With HSE06 hybrid DFT, we obtain for InAl₂P₂As (P3m1) a theoretical energy gap of 1.4 eV.

Calculations on zinc-blende BP (F-43m) (-1% uniaxial strain along [111]) with TPSS yield a strain energy of 1.545 meV atom⁻¹ and a σ_uniaxial (tensile > 0) of -4.141 GPa.

With GGA-PBEsol, we obtain for CaGaSiH (P3m1) a lattice constant a of 4.053 Å, a c lattice constant of 4.615 Å, a crystallographic density Dx of 3.513 g/cm^3, a shortest center-to-vertex distance in the Ca coordination polyhedron of 2.358 Å and a longest Ca bond length in the first coordination shell of 2.358 Å. Experiment gives it a = 4.091, c = 4.763 Å (diffraction).

Calculations on α-germanium monotelluride (at p = 4.5 GPa) with PET-OMAD-S (machine-learned potential) (remark: doubtful) yield an incompressibility of 76 GPa. Experimentally, GeTe (R3m) at ambient pressure has a bulk modulus of 36.7 GPa (resonant ultrasound spectroscopy at room temperature).

Calculations on frankdicksonite (barium fluoride) (-2.4% axial strain in the [001] direction) with PET-OMat-S+D3(BJ) (machine-learned potential) yield a directionally averaged lattice thermal conductivity κL at room temperature of 7.605 W/(m·K), a phonon thermal conductivity perpendicular to the c-axis at room temperature of 7.587 W/(m·K), a c-axis phonon thermal conductivity κph at room temperature of 7.641 W/(m·K) and a κl,avg (300 K, no isotope scattering) of 7.625 W/(m·K). In experiments on unstrained BaF2 (Fm-3m), the thermal conductivity is 6.8 W/(m K) (300 K). In experiments on unstrained BaF2 (fluorite, Fm-3m), the thermal conductivity is 11.72 W/(m K) (single crystal, 286 K) and the thermal conductivity is 0.12 W/(cm K), or 12 W/(m K) (single crystal, 273 K).

With r2SCAN meta-GGA, we obtain for LuAl₂ (Fd3̄m) (lattice parameters set to YAl₂ values) a density of states N(E) averaged over approximately EF ± 0.2 eV of 0.539 states/eV per atom, a direction-averaged Drude plasma frequency of 4.389 eV and a ρ0λ averaged over transport directions of 14.18 10⁻¹⁶ Ω m².

Calculations on BeSSe4 (I-4) with GGA-PBEsol (remark: without LO-TO splitting) yield a highest-frequency Γ mode without LO–TO splitting of 495 1/cm.

With SCAN, we obtain for delta-TiH2 (Fm-3m) (at 1.5 GPa) an atomic volume of 7 Å³ per atom. When TiH2 (Fm-3m) at ambient pressure is measured, the volume is 7.25 Å³/atom (diffraction).

With GGA-PBE, we obtain for beta1-trinickel silicide (+0.8% axial strain in the [111] direction) an average vF of 1.613 10⁵ m/s, a strain energy of 0.681 meV atom⁻¹ and a σ_uniaxial (tensile > 0) of 2.522 GPa.

With LAK, we obtain for CaPd₅ (P6/mmm) a theoretical energy gap of 0.0 eV.

With GGA-PBEsol, we obtain for L12 scandium trialuminide (at p = 15 GPa) a density of states N(E) averaged over approximately EF ± 0.2 eV of 0.268 states/eV per atom, an average vF of 8.467 10⁵ m/s, a polycrystalline shear modulus in the Voigt-Reuss-Hill approximation of 107.0 GPa, an E_Hill of 258.7 GPa, a C11 of 273.2 GPa and a C12 of 85.88 GPa. Experiment gives ScAl3 (L1_2, Pm-3m) at ambient pressure a shear modulus of 68 GPa (298 K) and a Young's modulus of 166 GPa (298 K).

Calculations on Rb (Im-3m) (at 1.5 GPa) with r2SCAN meta-GGA yield a λ of 0.044 and an electronic mean free path ℓ at room temperature of 97.46 nm.

Calculations on wurtzite cadmium(II) sulfide (P6₃mc) (at p = 6 GPa) with GGA-PBEsol (remark: without LO-TO splitting) yield a highest-frequency Γ mode without LO–TO splitting of 334 1/cm. Experimentally, CdS (F-43m) has a highest zone-centre phonon of 246 cm⁻¹ (film, 4.1 nm, 100 K, in situ resonant Raman).

Calculations on dolomite CaMgC₂O₆ (R3̄) with r2SCAN meta-GGA (remark: doubtful) yield a reciprocal of the direction-averaged inverse hole effective mass of 4.149 mₑ.

Calculations on Mg₂STe (P4̄m2) with r2SCAN+rVV10 yield a reciprocal of the direction-averaged inverse hole effective mass of 0.603 mₑ.

Calculations on CuAl (P2₁3) with DFT-LDA (remark: doubtful) yield a density of states N(E) averaged over approximately EF ± 0.2 eV of 0.213 states/eV per atom.

Calculations on TaWSi4 (P4/mmm) with GGA-PBEsol (remark: doubtful) yield a c-axis Drude plasma frequency of 2.235 eV.

Calculations on CaNi2Si2 (I4/mmm) with MS2 yield a density of states N(E) averaged over approximately EF ± 0.2 eV of 0.562 states/eV per atom.

With r2SCAN meta-GGA, we obtain for KTlO₂ (R3̄m) (remark: doubtful: it includes the strain energy of another functional's geometry) a ΔEf of -1.2 eV atom⁻¹.

Calculations on PbAg₂S₂ (P3̄m1) with vdW-DF-C09 yield a theoretical energy gap of 0.3 eV.

Calculations on ZrVC₂ (P4/mmm) with WC yield a density of states N(E) averaged over approximately EF ± 0.2 eV of 0.468 states/eV per atom and an average vF of 4.079 10⁵ m/s.

Calculations on antifluorite lithium selenide (at p = 1.5 GPa) with r2SCAN+D4 yield a conduction-band effective mass of 0.36 mₑ.

With GGA-PBE, we obtain for hcp Zn (P63/mmc) (+3.6% uniaxial strain along [11-20]) a density of states N(E) averaged over approximately EF ± 0.2 eV of 0.239 states/eV per atom and an average vF of 12.52 10⁵ m/s.

With GLLB-SC, we obtain for AlB3N4 (Cm) a conduction-band effective mass of 0.51 mₑ.